| formula | symmetry | case | measured | functional | remark | result |
|---|---|---|---|---|---|---|
| Ga<sub>5</sub>P<sub>3</sub>As<sub>2</sub> | R3m, #160 | (11-20) facet, t<sub>film</sub> = 7.9 Å | - | r2SCAN | - | conduction band minimum below the vacuum level 4.03 eV |
| Nb<sub>2</sub>GeSe | Imm2, #44 | (100) facet, t<sub>film</sub> = 5.2 Å | - | PBE+SOC | - | E<sub>vac</sub> − E<sub>F</sub> 4.23 eV |
| GeSi<sub>3</sub>O<sub>8</sub> | C2, #5 | - | - | LDA | - | a 6.949 Å; lattice constant b 6.938 Å; c 6.823 Å |
| GeSiC2 | P-4m2 | Ga substituting for Ge, 1 in 8 | - | PBE | - | substitutional energy 1.22 eV |
| In<sub>3</sub>Ga<sub>5</sub>Se<sub>8</sub> | Cm, #8 | 2D sheet, number of layers: 2 | - | PBE+D3 | doubtful | IP 5.45 eV |
| Re | P6<sub>3</sub>/mmc, #194 | (0001) facet, t<sub>film</sub> = 15.7 Å | - | r2SCAN | - | DOS within ~0.2 eV of E<sub>F</sub> 0.583 states/eV per atom |
| RuNi | R-3m | neutral Ni-on-Ru antisite, 32-atom cell | - | r2SCAN | - | avg. 1NN radial relaxation around the defect (+ outward, − inward) -0.021 Å; largest displacement magnitude among host-lattice atoms 0.038 Å |
| Ga<sub>2</sub>SeS | R3m, #160 | 2D sheet, number of layers: 3 | - | r²SCAN+rVV10 | doubtful | conduction band minimum below the vacuum level 3.70 eV |
| Ge<sub>3</sub>H | - | 2D sheet, outermost H replaced by F | - | PBEsol | - | average nearest-neighbor distance 2.104 Å; thickness d from the bottommost to the topmost atom 10.75 Å; distance from a substituted site to the nearest host atom in the film 1.759 Å |
| ZnGeAs2 | R3m | (11-20) surface, 4.0 Å film | - | r2SCAN | doubtful: it includes the strain energy of another functional's geometry | surface formation energy 0.47 J/m^2 |
| AlGa<sub>2</sub>N<sub>3</sub> | Imm2, #44 | neutral Al monovacancy (VAl), 30-atom simulation cell, with respect to the elemental phases | - | PBEsol | - | defect formation energy 9.37 eV |
| Al<sub>4</sub>PAs<sub>2</sub>Sb | - | slab model of the (11-20) surface, film thickness ~8 Å, plane indexed on the ordered lattice | - | PBE | - | a 7.097 Å; lattice constant b 13.63 Å; average nearest-neighbor distance 2.448 Å; thickness d from the bottommost to the topmost atom 7.373 Å |
| ZnO | F-43m, #216 | (110) facet, t<sub>film</sub> = 6.5 Å | - | PBE | - | surface formation energy 0.87 J/m^2 |
| Ge<sub>2</sub>TeSe | Pmc2<sub>1</sub>, #26 | 2D sheet, number of layers: 3 | - | LDA | - | computed band-gap energy 0.43 eV |
| TaNO | C2/m | (001) surface, 12.8 Å film | - | r2SCAN | - | IP 6.26 eV |
| HfZrZn2 | P4mm | (110) surface, 4.3 Å film | - | PBE | - | E<sub>vac</sub> − E<sub>F</sub> 3.80 eV |
| HfMoCN | P3m1 | (11-20) surface, 7.5 Å film | - | r2SCAN | - | E<sub>vac</sub> − E<sub>F</sub> 4.10 eV |
| Mg2SSe | P3m1 | (11-20) surface, 10.3 Å film | - | HSEsol | - | IP 6.94 eV |
| Ta<sub>3</sub>Zr<sub>2</sub>NbN<sub>3</sub> | Cm, #8 | - | - | PBEsol | - | formation energy -1.21 eV/atom |
| Zn<sub>2</sub>STe | R3m, #160 | (11-20) facet, t<sub>film</sub> = 4.0 Å | - | PET-OMAD-S (machine-learned potential) | - | surface formation energy 0.24 J/m^2 |
| Ga<sub>4</sub>TeSe<sub>3</sub> | P3m1, #156 | neutral H interstitial defect (H<sub>i</sub>), 32-atom simulation cell, with respect to the elemental phases | - | PET-OMat-S (machine-learned potential) | doubtful: it includes the strain energy of another functional's geometry | defect formation energy 1.28 eV |
| LuHf<sub>2</sub>Zr | P-6m2, #187 | - | - | MACE-MPA-0 (machine-learned potential) | - | minimum optical phonon frequency ω<sub>min</sub> at the Γ point (imaginary modes negative) 44.73 1/cm |
| Zr<sub>5</sub>CN<sub>4</sub> | C2/m, #12 | - | - | PET-OMAD-S (machine-learned potential) | - | K<sub>0</sub> 233 GPa |
| cubic Laves phase SrPt<sub>2</sub> | - | neutral H interstitial defect (H<sub>i</sub>), supercell of 24 atoms, under platinum-rich conditions | - | PBE | - | defect formation energy 0.31 eV |
| BiSbS<sub>3</sub> | Cm, #8 | 2D sheet, 1-layer | - | LDA | - | computed band-gap energy 1.03 eV |
| zinc-blende FeN | F-43m | (110) surface, 8.9 Å film | - | SevenNet-0 (machine-learned potential) | - | surface formation energy 1.08 J/m^2 |
| SrCuMnAs<sub>2</sub> | I-4m2, #119 | (100) facet, t<sub>film</sub> = 6.0 Å | - | PBEsol | - | E<sub>vac</sub> − E<sub>F</sub> 3.86 eV |
| CdSeO<sub>4</sub> | Pmn2<sub>1</sub>, #31 | - | - | PBE0@PBE | - | computed band-gap energy 4.55 eV |
| Cu<sub>3</sub>AgBr<sub>4</sub> | P-43m, #215 | - | - | PET-MAD-S 1.6+D3(BJ) (machine-learned potential) | - | K<sub>0</sub> 49 GPa |
| ZrTi<sub>2</sub>N<sub>3</sub> | Immm, #71 | (001) facet, t<sub>film</sub> = 13.9 Å | - | PBE | - | surface formation energy 2.72 J/m^2 |
| Ta | Im-3m | - | volume 18.06 Å³/atom (diffraction) | PBEsol | - | volume 17.7 Å^3/atom |
| rock-salt InSe | - | (110) facet, t<sub>film</sub> = 4.2 Å | - | PBE | - | average nearest-neighbor distance 2.783 Å; vertical distance between the film's topmost and bottommost nuclei 2.446 Å; minimum atomic pair distance r<sub>min</sub> 2.783 Å |